{"formula": "rhombohedral AgLi", "sg": "No. 166", "xc": "DFT (PBE)", "mean atomic volume [Å^3/atom]": 16.0, "measured": "AgLi (Pm-3m): volume 15.90 Å³/atom (diffraction)"}
{"formula": "AlSb", "sg": "F-43m", "xc": "DFT (PBEsol)", "lattice constant a [angstrom]": 6.157, "ρ_calc [g/cm³]": 4.233, "mean nearest-neighbour (NN) spacing [angstrom]": 2.666, "shortest nearest-neighbor distance [angstrom]": 2.666, "measured": "a = 6.136 Å (sphalerite, 298 K), density 4.26 g/cm³ (300 K)"}
{"formula": "trigonal Al2Nb3Ti3C4", "sg": "No. 164", "case": "neutral C vacancy (next to 6 Nb), 48 atoms per supercell", "xc": "DFT (PBE)", "average displacement of first-nearest-neighbor atoms away from the defect site [angstrom]": 0.022, "maximum atomic displacement in the host lattice [angstrom]": 0.048}
{"formula": "BiSb3SeTe5", "sg": "Cm", "xc": "PBE+D4", "calculated gap between the highest occupied and lowest unoccupied levels [eV]": 0.026}
{"formula": "monoclinic Ga5As3Sb2", "sg": "No. 8", "case": "(010) face, 8.4 Å thin film", "xc": "PBE+D3(BJ)", "remark": "doubtful: it includes the strain energy of another functional's geometry", "surface energy γ [J/m²]": 0.72}
{"formula": "orthorhombic strontium zinc oxide", "sg": "No. 62", "case": "(001) face, 16.9 Å thin film", "xc": "vdW-DF-C09", "remark": "doubtful: it includes the strain energy of another functional's geometry", "surface energy γ [J/m²]": 1.46}
{"formula": "Hf5Zr3C2N6", "sg": "Pm", "xc": "PET-OMAD-S (machine-learned potential)", "mean atomic volume [Å^3/atom]": 11.8}
{"formula": "hexagonal close-packed aluminum", "case": "(11-20) face, 10.0 Å thin film", "xc": "DFT (PBEsol)", "calculated band gap [eV]": 0.00, "measured": "bulk Al (Fm-3m): band gap 0 eV (a metal, no gap)"}